Computed values

DFT-PBE run on HfSc₃N₄ (Pm3̄m, cubic), carbon-for-nitrogen substitution (CN) (next to 2 Hf and 4 Sc), 1 in 16 finished: cell length a = 4.523 Å, avg. dopant–NN distance (6 neighbors) = 2.256 Å, change in average atomic volume = 0.688 %
DFT (r2SCAN) run on Ta₂Si (I4/mcm, tetragonal), nickel-for-silicon substitution (NiSi), 1 in 8 finished: cell length a = 6.183 Å, unit-cell edge length c = 5.005 Å, avg. dopant–NN distance (10 neighbors) = 2.577 Å, change in average atomic volume = -0.382 %
DFT-PBE run on GeSb₂Te₄, two-dimensional structure finished: cell length a = 4.258 Å, distance between the outermost atomic planes = 11.12 Å
DFT-PBEsol run on Zr₃Cd, (111) thin film, about 8 Å thick finished: cell length a = 6.200 Å, mean NN distance = 3.046 Å, distance between the outermost atomic planes = 5.123 Å
DFT-PBE run on A15 V₃Co finished: cell length a = 4.648 Å [measured: a = 4.675 Å (cubic)]
PBE+D3(BJ) run on GeAsSe (Pnna, orthorhombic) finished: cell length a = 5.113 Å, cell parameter along the b axis = 10.19 Å, unit-cell edge length c = 11.48 Å, calculated density = 5.030 g/cm³, mean NN distance = 2.415 Å, average interlayer spacing = 5.739 Å [measured: a = 5.062, b = 10.117, c = 11.687 Å (diffraction, on the paper's own axes), density = 5.03 g/cm³ (X-ray density, X-ray diffraction)]
DFT-PBEsol run on GeSiCSn (P3m1, trigonal) finished: cell length a = 3.704 Å, unit-cell edge length c = 6.171 Å
DFT (r2SCAN) run on KGaF₄ (I4̄m2, tetragonal) finished: cell length a = 7.358 Å, unit-cell edge length c = 3.457 Å
DFT-PBE run on Na3CuO2 (R-3c) finished: cell length a = 6.796 Å, unit-cell edge length c = 13.71 Å, calculated density = 2.990 g/cm³, mean NN distance = 2.100 Å, average distance from Cu to its 2 nearest neighbors = 1.808 Å
DFT-PBE run on ordered Sn₀.₁₂₅Ge₀.₈₇₅ (Pmm2, orthorhombic), antimony-for-tin substitution (SbSn), 1 in 4 finished: cell length a = 4.163 Å, cell parameter along the b axis = 8.351 Å, unit-cell edge length c = 5.899 Å, avg. dopant–NN distance (4 neighbors) = 2.695 Å, change in average atomic volume = 0.985 %
DFT-PBE run on Sn3Ge4Si3 (Cm) finished: cell length a = 13.89 Å, cell parameter along the b axis = 4.201 Å, unit-cell edge length c = 10.30 Å, calculated density = 4.633 g/cm³, mean NN distance = 2.525 Å, β (conventional cell) = 119.3 degrees
DFT-PBEsol run on In₂GaAsSb₂ (P3m1, trigonal), lead-for-indium substitution (PbIn) (next to 4 Sb), 25% Pb finished: cell length a = 4.421 Å, unit-cell edge length c = 22.27 Å, avg. dopant–NN distance (4 neighbors) = 2.953 Å, change in average atomic volume = 3.099 %
DFT-PBEsol run on In₂Al₂SbAs₃ (R3m, rhombohedral) finished: cell length a = 4.250 Å, unit-cell edge length c = 41.62 Å
DFT-PBE run on NaAuF4 (I4/mcm), Sn substituting for Au, 1 in 4 finished: cell length a = 5.699 Å, unit-cell edge length c = 11.05 Å, avg. dopant–NN distance (4 neighbors) = 1.999 Å, change in average atomic volume = 0.561 %
PBE+D3(BJ) run on WMo2S6 (Cm), Fe substituting for Mo (site 2 of 2), 1 in 6 finished: cell length a = 12.10 Å, cell parameter along the b axis = 3.147 Å, unit-cell edge length c = 9.408 Å, avg. dopant–NN distance (6 neighbors) = 2.292 Å, change in average atomic volume = -0.671 %
PBE+D3(BJ) run on Al2SeS (P-6m2), Hg substituting for Al (next to 1 Al and 3 S), 1 in 16 finished: cell length a = 3.670 Å, unit-cell edge length c = 15.69 Å, avg. dopant–NN distance (4 neighbors) = 2.590 Å, change in average atomic volume = -0.152 %
DFT-PBEsol run on orthorhombic Cu₂GeSe₃ finished: cell length a = 3.971 Å, cell parameter along the b axis = 11.65 Å, unit-cell edge length c = 5.475 Å, calculated density = 5.727 g/cm³, mean NN distance = 2.370 Å, minimum interatomic distance = 2.362 Å [measured: a = 5.589, c = 5.485 Å (298 K, on the paper's own axes), density = 5.65 g/cm³]
DFT-PBE run on WGeSi (Cmcm) finished: cell length a = 4.655 Å, cell parameter along the b axis = 8.071 Å, unit-cell edge length c = 4.648 Å, calculated density = 10.82 g/cm³, mean NN distance = 2.650 Å, minimum interatomic distance = 2.649 Å
DFT-PBEsol run on ordered Ta₁.₅Nb₀.₅O₅ (Amm2, orthorhombic) finished: cell length a = 7.143 Å, cell parameter along the b axis = 7.135 Å, unit-cell edge length c = 9.468 Å
DFT-PBEsol run on rocksalt SnAs (Fm3̄m, cubic) finished: cell length a = 5.714 Å [measured: a = 5.68 Å (rock-salt)]
DFT-PBEsol run on Zr₃CN₂ (P3̄m1, trigonal) finished: cell length a = 3.254 Å, unit-cell edge length c = 7.941 Å, calculated density = 7.153 g/cm³, mean NN distance = 2.283 Å, minimum interatomic distance = 2.274 Å
DFT-PBE run on D022 VNi₃ finished: cell length a = 3.529 Å, unit-cell edge length c = 7.214 Å, calculated density = 8.391 g/cm³, mean NN distance = 2.496 Å, minimum interatomic distance = 2.496 Å [measured: a = 3.55 Å (TiAl3 type (DO22))]
DFT (r2SCAN) run on Ga₃As₂Sb (P3m1, trigonal), selenium-for-arsenic substitution (SeAs) (site 1 of 2), 1 in 8 finished: cell length a = 4.161 Å, unit-cell edge length c = 10.10 Å, avg. dopant–NN distance (4 neighbors) = 2.605 Å, change in average atomic volume = 1.716 %
DFT-PBEsol run on ordered Sc₀.₅Al₀.₅N (P3m1, trigonal) finished: cell length a = 3.328 Å, unit-cell edge length c = 5.100 Å
DFT (r2SCAN) run on lautite (CuAsS) finished: cell length a = 11.34 Å, cell parameter along the b axis = 3.771 Å, unit-cell edge length c = 5.407 Å [measured: a = 11.356, b = 3.754, c = 5.453 Å (diffraction, on the paper's own axes)]
DFT-PBEsol run on Sc₂TaNbO₈ (P2, monoclinic), cadmium-for-scandium substitution (CdSc) (site 1 of 2), 1 in 4 finished: cell length a = 4.842 Å, cell parameter along the b axis = 5.728 Å, unit-cell edge length c = 5.130 Å, avg. dopant–NN distance (6 neighbors) = 2.234 Å, change in average atomic volume = 2.453 %
DFT-PBEsol run on CdTiO₃ (R3c, rhombohedral) finished: cell length a = 5.346 Å, unit-cell edge length c = 13.62 Å, calculated density = 6.153 g/cm³, mean NN distance = 1.942 Å, average distance from Cd to its 6 nearest neighbors = 2.352 Å [measured: CdTiO3 (orthorhombic, Pnma): density = 6.5 g/cm³ (298 K)]
DFT-PBE run on Ga₂AlP₂Sb (P3m1, trigonal) finished: cell length a = 4.064 Å, unit-cell edge length c = 10.00 Å, calculated density = 4.064 g/cm³, mean NN distance = 2.429 Å, minimum interatomic distance = 2.374 Å
DFT (r2SCAN) run on ordered TiGe₀.₅Si₁.₅ (P2, monoclinic), bismuth-for-germanium substitution (BiGe) (site 1 of 2), 1 in 6 finished: cell length a = 4.875 Å, cell parameter along the b axis = 8.415 Å, unit-cell edge length c = 4.955 Å, avg. dopant–NN distance (10 neighbors) = 2.822 Å, change in average atomic volume = 2.400 %
rev-vdW-DF2 run on alpha-GeSe (Pnma, orthorhombic) finished: cell length a = 11.07 Å, cell parameter along the b axis = 3.898 Å, unit-cell edge length c = 4.373 Å, calculated density = 5.334 g/cm³, mean NN distance = 2.585 Å, average interlayer spacing = 5.537 Å [measured: a = 10.842, b = 3.839, c = 4.395 Å (295 K, powder XRD, on the paper's own axes), density = 5.52 g/cm³ (orthorhombic)]
DFT-PBE run on ScRu₂ (P6₃/mmc, hexagonal), hafnium-for-scandium substitution (HfSc), 25% Hf finished: cell length a = 5.132 Å, unit-cell edge length c = 8.616 Å, avg. dopant–NN distance (16 neighbors) = 3.068 Å, change in average atomic volume = -0.126 %
PBE+D3(BJ) run on TiSeS (P3̄m1, trigonal) finished: cell length a = 3.410 Å, unit-cell edge length c = 11.40 Å